TASK predicts that NbW3SSe7 [P3m1] (at 1.5 GPa) has a density of states within about 0.4 eV of the Fermi level of 0.205 states/eV per atom. r²SCAN predicts that Rb4Ta3NbO12 [Im-3m] (remark: doubtful) has a hole mass (harmonic mean over directions) of 1.443 m_e. GGA-PBEsol gives AgCo4 [I4/m] (on the lattice of RhCo4) a mean distance to the nearest neighbour of 2.401 Å and a mean distance from the Ag site to its 12 nearest neighbours of 2.536 Å. LDA predicts that Pd2Si [P-62m] has a density of states within about 0.2 eV of the Fermi level of 0.210 states/eV per atom. LDA predicts that ScHf2N3 [P-3m1] has a density of states within about 0.2 eV of the Fermi level of 0.251 states/eV per atom. GGA-PBEsol predicts that ScTiPbN [P-6m2] has a density of states within about 0.4 eV of the Fermi level of 0.555 states/eV per atom, a shear modulus (Hill average) of 74.83 GPa, a Young's modulus (Hill average) of 186.9 GPa, a highest zone-centre vibration of the computed cell of 533.0 cm⁻¹, an energy relative to the P-3m1 order with 0% unlike pairs of 14.02 meV/atom and a Poisson's ratio (Hill average) of 0.249. GGA-PBEsol predicts that SrYAuS3 [C2/m] (remark: doubtful: the gap is so narrow that the bands may be crossed or inverted) has a computed band gap of 0.0 eV. r²SCAN gives SrY3Mg4 [P4/mmm] (on the lattice of SrCa3Mg4) a bulk modulus of 26 GPa. GGA-PBEsol predicts that CrNiF6 [R-3] (-3% biaxial strain in the (0001) plane) has a net magnetic moment of 0.0 μB/atom. PBEsol+DMFT predicts that CaCoS2O8 [C2/m] (+0.5% uniaxial strain along [100]) has a computed band gap of 5.1 eV. EV93 gives Hf2Ag2ZnF14 [C2/m] (at 5 GPa) a computed band gap of 0.4 eV. r²SCAN predicts that PtCu6In [P-6m2] (at 7.5 GPa) has a volume of 13 Å³/atom. LDA predicts that ordered Hf0.75Zr0.25Cu [P4/mmm] has a density of states within about 0.2 eV of the Fermi level of 1.362 states/eV per atom. r²SCAN predicts that Hg5CrNi2O8 [P4/mmm] has a net magnetic moment of 0.4 μB/atom. As measured, TiSe2 (P-3m1) has a volume of 21.80 Å³/atom (diffraction). rev-vdW-DF2 gives TiSe2 [R-3m] a volume of 24 Å³/atom. BEEF-vdW gives AgIn3Sb3 [I4mm] (at 3 GPa) a density of states within about 0.2 eV of the Fermi level of 0.487 states/eV per atom. MACE-MPA-0 (machine-learned potential) predicts that Sr2CuMnO3Se [P4/nmm] has a volume of 16 Å³/atom. r²SCAN predicts that Mn4FeGa [C2/m] (remark: doubtful) has a volume of 14 Å³/atom. PBEsol+DMFT gives Ta5Cr2 [R-3m] a largest lasting moment of a d shell in the paramagnet of 0.287 μB, a largest instantaneous moment of a d shell of 1.919 μB and a mass enhancement of the quasiparticles of 1.124. Measurements on Ga2S3 (Cc) find a volume of 21.34 Å³/atom (294 K, diffraction). HSE06 predicts that α′-Ga2S3 [Cc] has a volume of 22 Å³/atom. r²SCAN gives Zn3Sn3Se2Te4 [C2/m] a density of states within about 0.4 eV of the Fermi level of 0.219 states/eV per atom. HSE06 gives ordered CuIn0.5Al0.5O2 [P2/m] (+0.5% biaxial strain in the (100) plane) a computed band gap of 2.1 eV. r²SCAN gives La3Ni4Ga2 [C2/m] (-0.8% biaxial strain in the (100) plane) a density of states within about 0.2 eV of the Fermi level of 0.762 states/eV per atom, an energy relative to the unstrained cell of 0.750 meV/atom and a mean in-plane stress, positive in tension of -0.618 GPa. EAM (force field) gives Pd8Al [I4/mmm] a bulk modulus of 172 GPa.